First-principles data

Compound, Space group, Case, Method, Remark, Result, experiment
Ga₂AlAs₃, P6₃mc, -, DFT (r2SCAN), doubtful: it includes the strain energy of another functional's geometry, ΔHf -0.5 eV per atom, -
Pb₂SnTiO₆, Pmm2, -, DFT-PBE, -, calculated E_gap 2.2 eV, -
MgSiP₂, Pna2₁, on the lattice of MgSiAs2, DFT-PBEsol, -, calculated E_gap 1.7 eV, "unstrained MgSiP2 (chalcopyrite, I-42d): band gap 2.34 eV (UV-vis-NIR transmittance)"
Sc₃C₂I, P3̄m1, -, PET-OMAD-S (machine-learned potential), -, atomic volume 16 Å^3/atom, -
Ni2Ga3, P-3m1, -, DFT-PBEsol, -, "electronic DOS in a window of about ±0.2 eV centered on the Fermi energy 0.290 states/eV per atom; ħω_p (directional average) 5.491 eV; ħω_p,ab 5.896 eV; c-axis unscreened plasma energy 4.576 eV; orientationally averaged ρλ figure of merit 12.85 10⁻¹⁶ Ω m²; resistivity–mean free path product in the basal plane 11.31 10⁻¹⁶ Ω m²", -
In2Sb2S3Te2Se, -, "sheet, on the lattice of Bi2Sb2S3Te2Se", DFT-PBEsol, doubtful, E_vac − E_VBM 5.1 eV, -
ScGe₂SbTe₅, P3m1, -, LDA (VWN), -, hole effective mass (harmonic mean over directions) 0.135 m_0, -
LiBr, -, freestanding sheet, DFT-PBEsol, -, CBM depth below vacuum 2.0 eV, -